First-principles data

We ran PBE on MnFePd6 (Fm-3m) (remark: doubtful) and found that its spin polarisation in the vicinity of the Fermi level is -25.26 %. When NbTaC (P3m1, #156) is calculated with WC, the average volume per atom is 13.8 Å^3/atom. When wurtzite CdS (P63mc) (-2.4% biaxial strain in the (0001) plane) is calculated with PET-OMat-S (machine-learned potential), the average volume per atom is 25.5 Å^3/atom. When unstrained CdS (P63mc) is measured, the volume is 25.12 Å³/atom (diffraction). When rutile (TiO2) is calculated with GFN1-xTB (tight binding), the average volume per atom is 9.3 Å^3/atom. In the lab, it shows a volume of 10.41 Å³/atom (diffraction).